Calculated properties

Experimentally, unstrained SiC (P63mc) has a volume of 10.34 Å³/atom (diffraction).
Task: estimate the r²SCAN result for 2H-SiC (P63mc) (-1% uniaxial strain along [0001]).
Answer: volume 10.2 Å3/atom

Experiment gives unstrained CdS (P63mc) a volume of 25.12 Å³/atom (diffraction).
Task: estimate the SevenNet-0 (machine-learned potential) result for wurtzite CdS (P63mc) (+1.5% biaxial strain in the (0001) plane).
Answer: volume 26.7 Å3/atom

Q: What does AM05 give for Sr2TiNbO6 (I4/m) (-3% biaxial strain in the (001) plane)?
A: The volume is 12.0 Å3/atom.

Task: estimate the PBEsol result for Ni2ThGe2 (I4/mmm) (+1.5% biaxial strain in the (001) plane).
Answer: D(E) averaged from about 0.2 eV below to about 0.2 eV above EF 0.540 states/eV per atom, total energy per atom referenced to zero strain 5.369 meV/atom and direction-averaged in-plane stress σip (positive for tension) 3.354 GPa

Q: What does r²SCAN give for SrCa2P2O8 (R-3m) (+3.6% uniaxial strain along [0001])?
A: The total energy per atom referenced to zero strain is 7.879 meV/atom and the σ (uniaxial, tension positive) is 6.023 GPa.

Task: estimate the PBE result for V3ZrO8 (C2/m).
Answer: volume 10.7 Å3/atom

Task: estimate the HSE06 result for tetragonal CrKF3.
Answer: theoretical VBM–CBM gap 1.05 eV

Measurements on HfO2 (phase not stated) find a formation enthalpy of -3.92 eV/atom (298 K).
Q: What does PBEsol give for rutile HfO2?
A: The E_f is -3.63 eV/atom.

Task: estimate the PET-OMat-S (machine-learned potential) result for AlScAs2 (P4/mmm).
Answer: second-order elastic constant C44 28.59 GPa, Poisson's ratio (Hill) 0.275, aggregate compressional wave velocity VP 5.470 km/s, isotropic aggregate VS 3.049 km/s and elastic Debye temperature θD 371.8 K

Q: What does PBEsol give for BiNbLi2O6 (R3)?
A: The volume is 11.8 Å3/atom.

Task: estimate the r²SCAN result for AuBiSe2 (R-3m).
Answer: E_f -0.13 eV/atom

Q: What does WC give for GaInTeSe (P2/m) (at 2 GPa)?
A: The D(E) averaged from about 0.4 eV below to about 0.4 eV above EF is 0.372 states/eV per atom.

Q: What does rev-vdW-DF2 give for a free-standing 2D crystal of SnCaSe2Te (on the lattice of PbSnSe2Te)?
A: The D(E) averaged from about 0.2 eV below to about 0.2 eV above EF is 0.869 states/eV per atom.

Task: estimate the PBEsol result for Au4C3 (R-3m) (at 7.5 GPa).
Answer: change in cell volume -4.736 %

Q: What does PBEsol give for CrNbN2 (P3m1) (on the lattice of NbVN2)?
A: The D(E) averaged from about 0.2 eV below to about 0.2 eV above EF is 0.548 states/eV per atom, the Fermi-surface average of vF is 2.740 10⁵ m/s, the electron spin polarization in an energy window around EF is 11.51 % and the maximum local spin moment is 1.499 μB.

Task: estimate the GW (G0W0 from PBE) result for AlIn2P2As (P3m1).
Answer: theoretical minimum direct band gap 0.889 eV